tetragonal Cs₂SnGeBr₆ (P4/m), +1.6% biaxial strain in the (100) plane by PBEsol → lattice constant c 5.728 Å, ρ_calc 4.328 g/cc, average nearest-neighbor distance ⟨d_NN⟩ 2.989 Å, shortest Br nearest-neighbour distance 2.738 Å, maximum distance from Br to its first-shell neighbors 2.896 Å, out-of-plane strain normal to (100) -1.464 %
CuAu-ordered InGaSb2 (P-4m2), -0.8% uniaxial strain along [100] by PBEsol → lattice constant c 6.356 Å, ρ_calc 5.653 g/cc, average nearest-neighbor distance ⟨d_NN⟩ 2.702 Å, shortest Ga nearest-neighbour distance 2.669 Å, maximum distance from Ga to its first-shell neighbors 2.674 Å, average transverse strain 0.218 %
rhombohedral ScZnInO₄ (R3m), -2.4% uniaxial strain along [11-20] by PBEsol → lattice constant c 26.50 Å, ρ_calc 5.507 g/cc, average nearest-neighbor distance ⟨d_NN⟩ 2.019 Å, shortest In nearest-neighbour distance 2.188 Å, maximum distance from In to its first-shell neighbors 2.259 Å, average transverse strain 0.891 %
tetragonal InGaSe₂ (I4/mcm), +0.8% uniaxial strain along [100] by LDA → lattice constant c 6.202 Å, ρ_calc 6.025 g/cc, average nearest-neighbor distance ⟨d_NN⟩ 2.590 Å, shortest In nearest-neighbour distance 3.101 Å, maximum distance from In to its first-shell neighbors 3.299 Å; vs measured: unstrained InGaSe2 (I4/mcm): a = 8.051, c = 6.317 Å (X-ray diffraction)
tetragonal Fe₂CoNi (P4/mmm), -0.5% biaxial strain in the (001) plane by PBE (remark: doubtful) → lattice constant c 5.566 Å, out-of-plane strain normal to (001) 0.769 %
rhombohedral Cs₂RhCl₃I₃ (R3m) by PBE (remark: doubtful) → lattice constant c 19.54 Å
tetragonal MnFe₄B₂P (I4/mcm), -3% biaxial strain in the (100) plane by PBEsol → lattice constant c 9.806 Å, ρ_calc 7.638 g/cc, average nearest-neighbor distance ⟨d_NN⟩ 2.037 Å, shortest Mn nearest-neighbour distance 2.094 Å, maximum distance from Mn to its first-shell neighbors 2.222 Å, out-of-plane strain normal to (100) 3.166 %
SnSb2O6 (R3), +0.5% uniaxial strain along [11-20] by PBE+D3(BJ) → lattice constant c 14.74 Å, ρ_calc 5.630 g/cc, average nearest-neighbor distance ⟨d_NN⟩ 2.046 Å, shortest Sn nearest-neighbour distance 2.057 Å, maximum distance from Sn to its first-shell neighbors 2.209 Å, average transverse strain -0.216 %
hexagonal SiGe (P6̄m2), -1.5% biaxial strain in the (10-10) plane by r2SCAN → lattice constant c 6.355 Å, ρ_calc 4.019 g/cc, average nearest-neighbor distance ⟨d_NN⟩ 2.357 Å, shortest Si nearest-neighbour distance 2.339 Å, maximum distance from Si to its first-shell neighbors 2.389 Å, out-of-plane strain normal to (101̄0) 0.625 %
hexagonal Mg₁₄AlSb (P6̄m2), -2.4% biaxial strain in the (10-10) plane by PBE → lattice constant c 9.901 Å, ρ_calc 2.319 g/cc, average nearest-neighbor distance ⟨d_NN⟩ 3.059 Å, shortest Mg nearest-neighbour distance 3.036 Å, maximum distance from Mg to its first-shell neighbors 3.266 Å, out-of-plane strain normal to (101̄0) 2.230 %
Ta2NbCo9 (P-3m1), -1% biaxial strain in the (10-10) plane by PBE → lattice constant c 6.229 Å, ρ_calc 11.53 g/cc, average nearest-neighbor distance ⟨d_NN⟩ 2.542 Å, shortest Ta nearest-neighbour distance 2.542 Å, maximum distance from Ta to its first-shell neighbors 2.575 Å, out-of-plane strain normal to (101̄0) 0.689 %
trigonal MgZn₃O₄ (P3m1), -1.5% biaxial strain in the (10-10) plane by PBEsol → lattice constant c 20.44 Å, ρ_calc 5.045 g/cc, average nearest-neighbor distance ⟨d_NN⟩ 1.964 Å, shortest O nearest-neighbour distance 1.952 Å, maximum distance from O to its first-shell neighbors 1.981 Å, out-of-plane strain normal to (101̄0) 1.685 %